Formula; Symmetry; measured; Theory; Result
RbMn(OH)4; P-1, No. 2; -; r2SCAN+U+rVV10; formation energy from the elements -1.44 eV per atom
SrN; Cmce; -; DFT (r2SCAN); "mass per unit volume 4.70 g/cm3; decomposition energy (negative if stable) 148 meV per atom; E_coh 3.82 eV per atom"
rhombohedral double perovskite Pb2ScTaO6; -; -; hybrid DFT (HSE06); calculated VBM–CBM gap 4.08 eV
NaZnAs; P4/nmm, No. 129; -; HSEsol; magnetization M 0.00 μ_B/atom
FeNbV2O8; Immm, No. 71; -; r2SCAN+U; formation energy from the elements -2.43 eV per atom
RbMn2P2H; I4mm, No. 107; -; DFT (r2SCAN); average volume per atom 19.3 Å³/atom
LuOCl; P6_3mc, No. 186; LuOCl (R-3m): formation enthalpy = -976.9 kJ/mol (powder, average of published experimental values); r2SCAN+rVV10; formation energy from the elements -3.46 eV per atom
Fe2O3·5H2O; C2, No. 5; -; r2SCAN+rVV10; average volume per atom 8.5 Å³/atom
CsPb2Br5; Cmmm, No. 65; CsPb2Br5 (I4/mcm): optical gap = 3.8 eV (powder, diffuse reflectance onset); hybrid DFT (HSE06); calculated VBM–CBM gap 2.58 eV
W3ReSi8; P4/mmm; -; DFT (r2SCAN); average volume per atom 13.3 Å³/atom
CuAu I; -; -; DFT (r2SCAN); calculated VBM–CBM gap 0.00 eV
Pb4O3Br2; P4_2/mcm, No. 132; -; DFT-PBE; average volume per atom 24.8 Å³/atom